First-principles data

crystal	symmetry	case	functional	remark	result	observed
cubic GaAs	-	temperature: 300	PBEsol	-	lattice thermal conductivity in its best direction at 300 K by the Boltzmann equation in PBEsol 38.03 W/(m K); mean lattice thermal conductivity with one isotope of each element at 300 K by the Boltzmann equation in PBEsol 38.73 W/(m K); share of the heat-carrying phonons' scattering that is by four-phonon collisions at 300 K by the Boltzmann equation in PBEsol 11.8 %; free path beyond which half of the heat is carried at 300 K by the Boltzmann equation in PBEsol 245.0 nm; lattice thermal conductivity along a at 300 K by the Boltzmann equation in PBEsol 38.03 W/(m K); lattice thermal conductivity along b at 300 K by the Boltzmann equation in PBEsol 38.03 W/(m K)	thermal conductivity 0.45 W/(cm K) (zincblende, 300 K)
tetragonal ordered Mg0.25Zn0.75Se	I-42m	temperature: 300	PBEsol	-	lattice thermal conductivity in its best direction at 300 K by the Boltzmann equation in PBEsol 11.52 W/(m K); mean lattice thermal conductivity with one isotope of each element at 300 K by the Boltzmann equation in PBEsol 11.89 W/(m K); share of the heat-carrying phonons' scattering that is by four-phonon collisions at 300 K by the Boltzmann equation in PBEsol 16.8 %; free path beyond which half of the heat is carried at 300 K by the Boltzmann equation in PBEsol 192.1 nm; lattice thermal conductivity along a at 300 K by the Boltzmann equation in PBEsol 11.50 W/(m K); lattice thermal conductivity along b at 300 K by the Boltzmann equation in PBEsol 11.50 W/(m K)	-
spinel CdRh2O4	-	temperature: 300	PBEsol	-	lattice thermal conductivity in its best direction at 300 K by the Boltzmann equation in PBEsol 22.04 W/(m K); mean lattice thermal conductivity with one isotope of each element at 300 K by the Boltzmann equation in PBEsol 22.34 W/(m K); share of the heat-carrying phonons' scattering that is by four-phonon collisions at 300 K by the Boltzmann equation in PBEsol 4.3 %; free path beyond which half of the heat is carried at 300 K by the Boltzmann equation in PBEsol 96.4 nm; lattice thermal conductivity along a at 300 K by the Boltzmann equation in PBEsol 22.04 W/(m K); lattice thermal conductivity along b at 300 K by the Boltzmann equation in PBEsol 22.04 W/(m K)	-
ε-FeSi	P213	temperature: 300	PBEsol	-	lattice thermal conductivity in its best direction at 300 K by the Boltzmann equation in PBEsol 23.44 W/(m K); mean lattice thermal conductivity with one isotope of each element at 300 K by the Boltzmann equation in PBEsol 23.99 W/(m K); share of the heat-carrying phonons' scattering that is by four-phonon collisions at 300 K by the Boltzmann equation in PBEsol 3.4 %; free path beyond which half of the heat is carried at 300 K by the Boltzmann equation in PBEsol 36.7 nm; lattice thermal conductivity along a at 300 K by the Boltzmann equation in PBEsol 23.44 W/(m K); lattice thermal conductivity along b at 300 K by the Boltzmann equation in PBEsol 23.44 W/(m K)	thermal conductivity 10.13 W/(m K) (293 K)
HgBeTe2	I-42d	temperature: 300	PBEsol	-	lattice thermal conductivity in its best direction at 300 K by the Boltzmann equation in PBEsol 2.29 W/(m K); mean lattice thermal conductivity with one isotope of each element at 300 K by the Boltzmann equation in PBEsol 2.22 W/(m K); share of the heat-carrying phonons' scattering that is by four-phonon collisions at 300 K by the Boltzmann equation in PBEsol 23.5 %; free path beyond which half of the heat is carried at 300 K by the Boltzmann equation in PBEsol 141.9 nm; lattice thermal conductivity along a at 300 K by the Boltzmann equation in PBEsol 2.29 W/(m K); lattice thermal conductivity along b at 300 K by the Boltzmann equation in PBEsol 2.29 W/(m K)	-
ilmenite-type ZnSnO3	R-3	temperature: 300	PBEsol	-	lattice thermal conductivity in its best direction at 300 K by the Boltzmann equation in PBEsol 6.60 W/(m K); mean lattice thermal conductivity with one isotope of each element at 300 K by the Boltzmann equation in PBEsol 6.23 W/(m K); share of the heat-carrying phonons' scattering that is by four-phonon collisions at 300 K by the Boltzmann equation in PBEsol 14.2 %; free path beyond which half of the heat is carried at 300 K by the Boltzmann equation in PBEsol 42.7 nm; lattice thermal conductivity along a at 300 K by the Boltzmann equation in PBEsol 6.60 W/(m K); lattice thermal conductivity along b at 300 K by the Boltzmann equation in PBEsol 6.60 W/(m K)	-
rhombohedral ordered Cd0.8Zn0.2Te	R3m	temperature: 300	PBEsol	-	lattice thermal conductivity in its best direction at 300 K by the Boltzmann equation in PBEsol 3.95 W/(m K); mean lattice thermal conductivity with one isotope of each element at 300 K by the Boltzmann equation in PBEsol 3.92 W/(m K); share of the heat-carrying phonons' scattering that is by four-phonon collisions at 300 K by the Boltzmann equation in PBEsol 29.1 %; free path beyond which half of the heat is carried at 300 K by the Boltzmann equation in PBEsol 107.5 nm; lattice thermal conductivity along a at 300 K by the Boltzmann equation in PBEsol 3.95 W/(m K); lattice thermal conductivity along b at 300 K by the Boltzmann equation in PBEsol 3.95 W/(m K)	-
tetragonal Ba3Ta2O8	I41/a	temperature: 300	PBEsol	-	lattice thermal conductivity in its best direction at 300 K by the Boltzmann equation in PBEsol 1.52 W/(m K); mean lattice thermal conductivity with one isotope of each element at 300 K by the Boltzmann equation in PBEsol 1.46 W/(m K); share of the heat-carrying phonons' scattering that is by four-phonon collisions at 300 K by the Boltzmann equation in PBEsol 5.3 %; free path beyond which half of the heat is carried at 300 K by the Boltzmann equation in PBEsol 23.8 nm; lattice thermal conductivity along a at 300 K by the Boltzmann equation in PBEsol 1.52 W/(m K); lattice thermal conductivity along b at 300 K by the Boltzmann equation in PBEsol 1.52 W/(m K)	-
α-Ga4GeO8	C2/m	temperature: 300, grain: 20	PBEsol	-	lattice thermal conductivity in its best direction at 300 K by the Boltzmann equation in PBEsol 20.91 W/(m K); mean lattice thermal conductivity with one isotope of each element at 300 K by the Boltzmann equation in PBEsol 14.07 W/(m K); share of the heat-carrying phonons' scattering that is by four-phonon collisions at 300 K by the Boltzmann equation in PBEsol 5.1 %; free path beyond which half of the heat is carried at 300 K by the Boltzmann equation in PBEsol 54.4 nm; lattice thermal conductivity along a at 300 K by the Boltzmann equation in PBEsol 8.74 W/(m K); lattice thermal conductivity along b at 300 K by the Boltzmann equation in PBEsol 20.91 W/(m K)	-
CdSiP2 chalcopyrite	-	temperature: 300, grain: 20	PBEsol	-	lattice thermal conductivity in its best direction at 300 K by the Boltzmann equation in PBEsol 12.37 W/(m K); mean lattice thermal conductivity with one isotope of each element at 300 K by the Boltzmann equation in PBEsol 12.30 W/(m K); share of the heat-carrying phonons' scattering that is by four-phonon collisions at 300 K by the Boltzmann equation in PBEsol 13.2 %; free path beyond which half of the heat is carried at 300 K by the Boltzmann equation in PBEsol 352.9 nm; lattice thermal conductivity along a at 300 K by the Boltzmann equation in PBEsol 12.37 W/(m K); lattice thermal conductivity along b at 300 K by the Boltzmann equation in PBEsol 12.37 W/(m K)	thermal conductivity 13.6 W/(m K) (295 K)
zircon-type LuVO4	I41/amd	temperature: 300, grain: 20	PBEsol	-	lattice thermal conductivity in its best direction at 300 K by the Boltzmann equation in PBEsol 7.04 W/(m K); mean lattice thermal conductivity with one isotope of each element at 300 K by the Boltzmann equation in PBEsol 6.19 W/(m K); share of the heat-carrying phonons' scattering that is by four-phonon collisions at 300 K by the Boltzmann equation in PBEsol 7.3 %; free path beyond which half of the heat is carried at 300 K by the Boltzmann equation in PBEsol 24.1 nm; lattice thermal conductivity along a at 300 K by the Boltzmann equation in PBEsol 5.76 W/(m K); lattice thermal conductivity along b at 300 K by the Boltzmann equation in PBEsol 5.76 W/(m K)	thermal conductivity 8 W/(m K) (single crystal, along c, undoped, approximate literature average)
tetragonal CdZnSi2P4	I-4	temperature: 300, grain: 20	PBEsol	-	lattice thermal conductivity in its best direction at 300 K by the Boltzmann equation in PBEsol 15.52 W/(m K); mean lattice thermal conductivity with one isotope of each element at 300 K by the Boltzmann equation in PBEsol 15.48 W/(m K); share of the heat-carrying phonons' scattering that is by four-phonon collisions at 300 K by the Boltzmann equation in PBEsol 8.3 %; free path beyond which half of the heat is carried at 300 K by the Boltzmann equation in PBEsol 436.2 nm; lattice thermal conductivity along a at 300 K by the Boltzmann equation in PBEsol 15.52 W/(m K); lattice thermal conductivity along b at 300 K by the Boltzmann equation in PBEsol 15.52 W/(m K)	-
trigonal CaSiTeO6	P312	temperature: 300	PBEsol	-	lattice thermal conductivity in its best direction at 300 K by the Boltzmann equation in PBEsol 15.13 W/(m K); mean lattice thermal conductivity with one isotope of each element at 300 K by the Boltzmann equation in PBEsol 12.17 W/(m K); share of the heat-carrying phonons' scattering that is by four-phonon collisions at 300 K by the Boltzmann equation in PBEsol 4.0 %; free path beyond which half of the heat is carried at 300 K by the Boltzmann equation in PBEsol 41.4 nm; lattice thermal conductivity along a at 300 K by the Boltzmann equation in PBEsol 15.13 W/(m K); lattice thermal conductivity along b at 300 K by the Boltzmann equation in PBEsol 15.13 W/(m K)	-
tetragonal Cu2InBSe4	I-4	temperature: 300	PBEsol	-	lattice thermal conductivity in its best direction at 300 K by the Boltzmann equation in PBEsol 3.69 W/(m K); mean lattice thermal conductivity with one isotope of each element at 300 K by the Boltzmann equation in PBEsol 3.65 W/(m K); share of the heat-carrying phonons' scattering that is by four-phonon collisions at 300 K by the Boltzmann equation in PBEsol 11.3 %; free path beyond which half of the heat is carried at 300 K by the Boltzmann equation in PBEsol 74.4 nm; lattice thermal conductivity along a at 300 K by the Boltzmann equation in PBEsol 3.69 W/(m K); lattice thermal conductivity along b at 300 K by the Boltzmann equation in PBEsol 3.69 W/(m K)	-
calcite-type GaBO3	R-3c	temperature: 300, grain: 20	PBEsol	-	lattice thermal conductivity in its best direction at 300 K by the Boltzmann equation in PBEsol 16.48 W/(m K); mean lattice thermal conductivity with one isotope of each element at 300 K by the Boltzmann equation in PBEsol 16.33 W/(m K); share of the heat-carrying phonons' scattering that is by four-phonon collisions at 300 K by the Boltzmann equation in PBEsol 3.0 %; free path beyond which half of the heat is carried at 300 K by the Boltzmann equation in PBEsol 36.1 nm; lattice thermal conductivity along a at 300 K by the Boltzmann equation in PBEsol 15.86 W/(m K); lattice thermal conductivity along b at 300 K by the Boltzmann equation in PBEsol 15.86 W/(m K)	-
calcite LuBO3	R-3c	temperature: 300	PBEsol	-	lattice thermal conductivity in its best direction at 300 K by the Boltzmann equation in PBEsol 7.99 W/(m K); mean lattice thermal conductivity with one isotope of each element at 300 K by the Boltzmann equation in PBEsol 7.74 W/(m K); share of the heat-carrying phonons' scattering that is by four-phonon collisions at 300 K by the Boltzmann equation in PBEsol 5.4 %; free path beyond which half of the heat is carried at 300 K by the Boltzmann equation in PBEsol 44.8 nm; lattice thermal conductivity along a at 300 K by the Boltzmann equation in PBEsol 7.47 W/(m K); lattice thermal conductivity along b at 300 K by the Boltzmann equation in PBEsol 7.47 W/(m K)	-
cubic HgTe	F-43m	temperature: 300	PBEsol	without scattering by electrons	lattice thermal conductivity in its best direction at 300 K by the Boltzmann equation in PBEsol 1.97 W/(m K); mean lattice thermal conductivity with one isotope of each element at 300 K by the Boltzmann equation in PBEsol 1.98 W/(m K); lattice thermal conductivity along a at 300 K by the Boltzmann equation in PBEsol 1.97 W/(m K); lattice thermal conductivity along b at 300 K by the Boltzmann equation in PBEsol 1.97 W/(m K); lattice thermal conductivity along c at 300 K by the Boltzmann equation in PBEsol 1.97 W/(m K)	thermal conductivity 2.5 W/(m K) (300 K), thermal conductivity 2 W/(m K) (sphalerite, 300 K)
Mg3ZnTe4	P-43m	temperature: 300	PBEsol	-	lattice thermal conductivity in its best direction at 300 K by the Boltzmann equation in PBEsol 8.32 W/(m K); mean lattice thermal conductivity with one isotope of each element at 300 K by the Boltzmann equation in PBEsol 8.58 W/(m K); share of the heat-carrying phonons' scattering that is by four-phonon collisions at 300 K by the Boltzmann equation in PBEsol 20.7 %; free path beyond which half of the heat is carried at 300 K by the Boltzmann equation in PBEsol 186.1 nm; lattice thermal conductivity along a at 300 K by the Boltzmann equation in PBEsol 8.32 W/(m K); lattice thermal conductivity along b at 300 K by the Boltzmann equation in PBEsol 8.32 W/(m K)	-
cubic ZrOSe	P213	temperature: 300	PBEsol	-	lattice thermal conductivity in its best direction at 300 K by the Boltzmann equation in PBEsol 7.59 W/(m K); mean lattice thermal conductivity with one isotope of each element at 300 K by the Boltzmann equation in PBEsol 7.82 W/(m K); share of the heat-carrying phonons' scattering that is by four-phonon collisions at 300 K by the Boltzmann equation in PBEsol 2.6 %; free path beyond which half of the heat is carried at 300 K by the Boltzmann equation in PBEsol 42.5 nm; lattice thermal conductivity along a at 300 K by the Boltzmann equation in PBEsol 7.59 W/(m K); lattice thermal conductivity along b at 300 K by the Boltzmann equation in PBEsol 7.59 W/(m K)	-
tetragonal BaAu2O4	I41/a	temperature: 300	PBEsol	-	lattice thermal conductivity in its best direction at 300 K by the Boltzmann equation in PBEsol 11.92 W/(m K); mean lattice thermal conductivity with one isotope of each element at 300 K by the Boltzmann equation in PBEsol 10.38 W/(m K); share of the heat-carrying phonons' scattering that is by four-phonon collisions at 300 K by the Boltzmann equation in PBEsol 5.6 %; free path beyond which half of the heat is carried at 300 K by the Boltzmann equation in PBEsol 79.2 nm; lattice thermal conductivity along a at 300 K by the Boltzmann equation in PBEsol 9.57 W/(m K); lattice thermal conductivity along b at 300 K by the Boltzmann equation in PBEsol 9.57 W/(m K)	-
tetragonal ordered Mg0.5Zn0.5S	P-4m2	temperature: 300	PBEsol	-	lattice thermal conductivity in its best direction at 300 K by the Boltzmann equation in PBEsol 17.67 W/(m K); mean lattice thermal conductivity with one isotope of each element at 300 K by the Boltzmann equation in PBEsol 17.48 W/(m K); share of the heat-carrying phonons' scattering that is by four-phonon collisions at 300 K by the Boltzmann equation in PBEsol 11.1 %; free path beyond which half of the heat is carried at 300 K by the Boltzmann equation in PBEsol 129.6 nm; lattice thermal conductivity along a at 300 K by the Boltzmann equation in PBEsol 17.67 W/(m K); lattice thermal conductivity along b at 300 K by the Boltzmann equation in PBEsol 17.67 W/(m K)	-
cubic Ca6TiO8	Fm-3m	temperature: 300	PBEsol	-	lattice thermal conductivity in its best direction at 300 K by the Boltzmann equation in PBEsol 7.13 W/(m K); mean lattice thermal conductivity with one isotope of each element at 300 K by the Boltzmann equation in PBEsol 7.19 W/(m K); share of the heat-carrying phonons' scattering that is by four-phonon collisions at 300 K by the Boltzmann equation in PBEsol 4.4 %; free path beyond which half of the heat is carried at 300 K by the Boltzmann equation in PBEsol 54.7 nm; lattice thermal conductivity along a at 300 K by the Boltzmann equation in PBEsol 7.13 W/(m K); lattice thermal conductivity along b at 300 K by the Boltzmann equation in PBEsol 7.13 W/(m K)	-
rhombohedral CsPd2O3	R-3m	temperature: 300, grain: 20	PBEsol	-	lattice thermal conductivity in its best direction at 300 K by the Boltzmann equation in PBEsol 7.62 W/(m K); mean lattice thermal conductivity with one isotope of each element at 300 K by the Boltzmann equation in PBEsol 6.08 W/(m K); share of the heat-carrying phonons' scattering that is by four-phonon collisions at 300 K by the Boltzmann equation in PBEsol 9.1 %; free path beyond which half of the heat is carried at 300 K by the Boltzmann equation in PBEsol 14.2 nm; lattice thermal conductivity along a at 300 K by the Boltzmann equation in PBEsol 7.62 W/(m K); lattice thermal conductivity along b at 300 K by the Boltzmann equation in PBEsol 7.62 W/(m K)	-
rhombohedral Mo3Se3Br	R-3	temperature: 300	PBEsol	without scattering by electrons; metallic, and in good metals electrons carry most of the heat; the lattice part leaves out scattering by electrons, so may be too high	lattice thermal conductivity in its best direction at 300 K by the Boltzmann equation in PBEsol 5.49 W/(m K); mean lattice thermal conductivity with one isotope of each element at 300 K by the Boltzmann equation in PBEsol 5.30 W/(m K); lattice thermal conductivity along a at 300 K by the Boltzmann equation in PBEsol 5.12 W/(m K); lattice thermal conductivity along b at 300 K by the Boltzmann equation in PBEsol 5.12 W/(m K); lattice thermal conductivity along c at 300 K by the Boltzmann equation in PBEsol 5.49 W/(m K)	-